## niobium carbide Nb2C in P-3m1, no. 164
rev-vdW-DF2 results
average volume per atom: 14.0 Å^3/atom

## As3Te4 in R-3m
LDA results
average volume per atom: 25.7 Å^3/atom

## ordered Mg0.125Cd0.875In2Br4 in C2/m, no. 12
HSEsol results
average volume per atom: 31.8 Å^3/atom

## KBrF4 in I4/mcm
r2SCAN+U results
average volume per atom: 17.5 Å^3/atom
expt.: volume = 17.63 Å³/atom (diffraction)

## Cu2CdSiSe4 in Pmn21, no. 31
r2SCAN results
average volume per atom: 22.4 Å^3/atom

## bixbyite In2O3 in Ia-3, no. 206, nonmagnetic calculation
r2SCAN results
average volume per atom: 13.1 Å^3/atom
expt.: In2O3 (Ia-3): volume = 12.94 Å³/atom (diffraction)

## CaAg8Mg15Ga8Te32 in I-4
HSEsol results
average volume per atom: 31.7 Å^3/atom

## Sr(OH)2 in Pnma, no. 62
HSE06+D3 results
average volume per atom: 11.2 Å^3/atom